Simulation summary

When AlIn₃Y₂N₆ (space group Cm) is calculated with PET-MAD-S 1.6 (machine-learned potential), the atomic volume is 12.8 A^3/atom. We ran GFN1-xTB (tight binding) on InP (space group P6₃/mmc) and found that its atomic volume is 20.6 A^3/atom. In the lab, InP (F-43m) shows a volume of 25.03 Å³/atom (diffraction).